Within r²SCAN+rVV10, an InHg2AgSe4(31-3) slab [Cm] is found to have a surface energy of 0.35 J/m2. Hg3Pd5 [Cmmm] was studied in r2SCAN, where its shear modulus equals 35 GPa and its Young's modulus equals 97 GPa. Ni4Li3SbO8 [C2/m] was studied in r²SCAN+U, where its bulk modulus equals 141 GPa. Within r2SCAN, Co4Fe3Ge2 [P-3m1] is found to have a root-mean-square Fermi velocity of 4.69 10⁵ m/s, a plasma frequency along a of 5.79 eV, a plasma frequency along b of 5.79 eV and a plasma frequency along c of 5.11 eV. L12 Pt3Ga [Pm-3m] was studied in r2SCAN, where its net moment equals 0.00 μB/atom. Within the study of adsorption in HSE06 (starting from r²SCAN's structures), the (010) surface of CuBeGaSe3 [Cm] (remark: at this coverage) is found to have an adsorption energy of H by HSE06 of 0.86 eV. Within r2SCAN, NbTaLi2O6 [R3] is found to have a net moment of 0.00 μB/atom. an IrBa8O2(021) slab [C2/m] was studied in r²SCAN+rVV10, where its work function equals 2.31 eV. ZrBaTeO6 [P-31c] was studied in HSE06, where its calculated least direct gap equals 4.66 eV and its calculated band gap with spin-orbit coupling equals 4.65 eV. post-perovskite magnesium metagermanate [Cmcm] was studied in a hybrid's calculation of manganese's light (HSE06 ΔSCF on r²SCAN+U's structure, scaled to measurement), where its energy of Mn²⁺'s emission equals 1.873 eV. Within r2SCAN, cerium zirconate pyrochlore (remark: the magnetic order is undecided) is found to have a net moment of 0.18 μB/atom. In4PdMg [I4/mcm] was studied in r2SCAN, where its net moment equals 0.00 μB/atom.